Simulation summary

As4Ba3Cu2Mg2 (P-3m1)
functional: DFT-HSE06
calculated Eg^dir: 1.218 eV

CsRbS4SrTh (P2/m)
functional: DFT-PBEsol
calculated Eg^dir: 2.216 eV

W3Se2Te4 (P-6m2), -1.6% uniaxial strain along [0001]
functional: DFT-HSE06
calculated Eg^dir: 0.609 eV

YSeCl (F-43m)
functional: evGW@r2SCAN
calculated Eg^dir: 4.299 eV
median optical transition energy: 7.592 eV

Ba2TlSbO6 (I4/m)
functional: DFT-HSE06
calculated Eg^dir: 1.642 eV

ScAuO2 (R-3m), +2% biaxial strain in the (0001) plane
functional: mBJ
calculated Eg^dir: 2.661 eV

h-BN (P63/mmc), ε_biax = +1.2% in the (0001) plane
functional: MN15
calculated Eg^dir: 7.461 eV
experiment: BN (hexagonal (layered), P63/mmc): smallest direct gap = 6.42 eV (film, 300 K, photocurrent excitation spectroscopy)

CdMgTe3Zn (P1)
functional: DFT-PBEsol
calculated Eg^dir: 1.358 eV